DFT results

| formula | symmetry | system | method | remark | highest zone-center phonon frequency [cm-1] | lab value |
|---|---|---|---|---|---|---|
| monoclinic Ti6Al3C2N | Cm, monoclinic | (010)-plane biaxial strain: -2.4% | MACE-MPA-0 (machine-learned potential) | without LO-TO splitting | 672 | - |
| Sc3RuRh2Ga3 | P-62m | - | PET-OMAD-S (machine-learned potential) | without LO-TO splitting | 259 | - |
| Pt2Ge | P63/mmc | - | DFT (r2SCAN) | without LO-TO splitting | 255 | - |
| CsCl-type barium telluride | - | pressurized to 6 GPa | DFT (r2SCAN) | without LO-TO splitting | 100 | - |
| Hg2ZnSe3 | P3m1 | at 2 GPa | DFT (PBEsol) | without LO-TO splitting | 224 | - |
| NbPt2 | I4/mmm | - | PET-OMAD-S (machine-learned potential) | without LO-TO splitting | 171 | - |
| wurtzite MgSe | P63mc | +1% biaxial strain in the (0001) plane | r2SCAN+D3(BJ)-ATM | without LO-TO splitting | 294 | - |
| monoclinic ordered NaGaS0.5Se1.5 | C2, monoclinic | - | HISS | without LO-TO splitting | 371 | - |
| tetragonal sodium gold iodide (Na3AuI2) | I4/mmm, tetragonal | - | hybrid DFT (HSE06) | without LO-TO splitting | 144 | - |
| hexagonal Ti4GaB2S | P-6m2, hexagonal | - | MACE-MPA-0 (machine-learned potential) | without LO-TO splitting | 421 | - |
| orthorhombic beryllium cadmium selenide (BeCdSe2) | Pmn21, orthorhombic | - | DFT (r2SCAN) | without LO-TO splitting | 512 | - |
| trigonal ordered Ga1.5Al0.5PBi | P3m1, trigonal | - | PET-MAD-S 1.6 (machine-learned potential) | without LO-TO splitting | 359 | - |
| tetragonal Hf2As3S | P4mm, tetragonal | - | MACE-MPA-0 (machine-learned potential) | without LO-TO splitting | 202 | - |
| tetragonal manganese iron selenide (MnFeSe2) | P-4m2, tetragonal | at the lattice parameters of MnFeS2 | rVV10 | doubtful; without LO-TO splitting | 307 | - |
| orthorhombic SnHg3Se2Te2 | Fmm2, orthorhombic | - | DFT (PBEsol) | without LO-TO splitting | 137 | - |
| tetragonal intermetallic HfZr4Cu | P4/mmm, tetragonal | at the lattice parameters of HfZr4Ag | DFT (r2SCAN) | without LO-TO splitting | 164 | - |
| monoclinic WSnS2Te2 | C2, monoclinic | - | PET-OMat-S (machine-learned potential) | without LO-TO splitting | 455 | - |
| trigonal strontium indium iron fluoride (SrInFeF6) | P3m1, trigonal | - | DFT (PBEsol) | without LO-TO splitting | 477 | - |
| rhombohedral thallium rhodium fluoride (TlRhF6) | R-3, rhombohedral | - | DFT (PBEsol) | without LO-TO splitting | 511 | - |
| zinc-blende cadmium sulfide | F-43m, cubic | +2.4% [111] uniaxial strain, lateral dimensions fixed | DFT (PBEsol) | without LO-TO splitting | 223 | CdS (F-43m): highest zone-centre phonon 246 cm⁻¹ (film, 4.1 nm, 100 K, in situ resonant Raman) |
| cubic mercury telluride | F-43m, cubic | (001)-plane biaxial strain: +2.4% | DFT (r2SCAN) | without LO-TO splitting | 99 | HgTe (zinc blende, F-43m): highest zone-centre phonon 116 cm⁻¹ (film, 1.5 K, resonant Raman scattering) |
| trigonal barium magnesium sulfide (Ba2MgS3) | P-3m1, trigonal | - | DFT (PBEsol) | without LO-TO splitting | 290 | - |
| Ta2MoO8 | Cmm2 | - | PET-OMat-S (machine-learned potential) | without LO-TO splitting | 915 | - |
| hexagonal Fe3Ni3Sb2As | P-6, hexagonal | - | DFT (PBEsol) | not the ground state; without LO-TO splitting | 306 | - |
| tetragonal copper aluminum tin telluride (CuAlSnTe4) | I-4, tetragonal | - | DFT (PBEsol) | without LO-TO splitting | 301 | - |
| RuAl2 | Fddd | - | DFT (LDA) | without LO-TO splitting | 475 | - |
| orthorhombic intermetallic TiTaAl4 | Amm2, orthorhombic | - | SevenNet-l3i5 (machine-learned potential) | without LO-TO splitting | 350 | - |
| Nb5Au | P4/mmm | - | DFT (PBEsol) | without LO-TO splitting | 225 | - |
| tetragonal strontium titanium ruthenium oxide (Sr2TiRuO6) | I4/m, tetragonal | pressurized to 10 GPa | DFT (PBEsol) | without LO-TO splitting | 860 | - |
| Pb2MgSnTe4 | R-3m | - | DFT (r2SCAN) | without LO-TO splitting | 197 | - |
| trigonal cobalt aluminum germanide (Co2Al2Ge) | P-3m1, trigonal | - | HSE12 | without LO-TO splitting | 384 | - |
| tetragonal intermetallic TaNi6In | P4/mmm, tetragonal | - | MACE-MPA-0 (machine-learned potential) | without LO-TO splitting | 244 | - |